DFT results

In1 Lu1 V1 in #42, (010) plane strained biaxially by -1.5% / DFT (PBEsol) / density of states within about 0.4 eV of the Fermi level 0.700 states/eV per atom / largest spin moment on one atom 2.017 μB / energy relative to the unstrained cell 4.973 meV/atom / mean in-plane stress, positive in tension -2.728 GPa
PtCu in P4/mmm, at 3 GPa / r2SCAN meta-GGA / density of states within about 0.2 eV of the Fermi level 0.778 states/eV per atom / mean Fermi velocity 4.460 10⁵ m/s
Ba2FeNbO6 in P4/mmm, P4/mmm order with 67% unlike pairs / r2SCAN meta-GGA (remark: doubtful: it includes the strain energy of another functional's geometry) / energy relative to the P4/mmm order with 33% unlike pairs -10.64 meV/atom
rhombohedral GeSe in R3m, +2% biaxial strain in the (0001) plane / rSCAN (remark: doubtful: it relaxed to a cell whose proportions differ from the given one's by over 8%) / theoretical smallest direct gap 0.699 eV [expt.: unstrained GeSe (Pnma): smallest direct gap = 1.15 eV (single crystal, room-temperature absorption)]
S1 Se1 W1, 2D form, uniaxially strained by +1.5% along a shortest lattice vector / DFT (PBEsol) (remark: doubtful) / ionization potential 5.14 eV
Al1 O4 Ta1 in #36, (001) plane strained biaxially by -1.5% / vdW-DF-C09 / theoretical smallest direct gap 3.548 eV
Au1 Ga1 Te2 in #187 / PBE+D3(BJ) / volume 31.3 Å³/atom
antiperovskite Li3OBr / DFT (PBEsol) / formation energy -1.78 eV/atom
Cu3 Na1 O2 in #166, P = 2.5 GPa / vdW-DF / volume 15.2 Å³/atom
Co2PdNi4 in R-3m, -1.2% biaxial strain in the (0001) plane / DFT (PBE) / volume 11.5 Å³/atom
Fe4 N1 in #221, lattice parameters set to V4N values / WC / density of states within about 0.2 eV of the Fermi level 0.964 states/eV per atom / spin polarisation near the Fermi level -68.44 % / largest spin moment on one atom 2.913 μB [expt.: unstrained Fe4 N1 (fcc, Pm-3m): ordered moment = 2.98 μB (for Fe, 300 K, one of two Fe sublattices)]
Au1 Pd1 Sn8 in #21, (001) plane strained biaxially by +1% / DFT (PBE) / volume 26.5 Å³/atom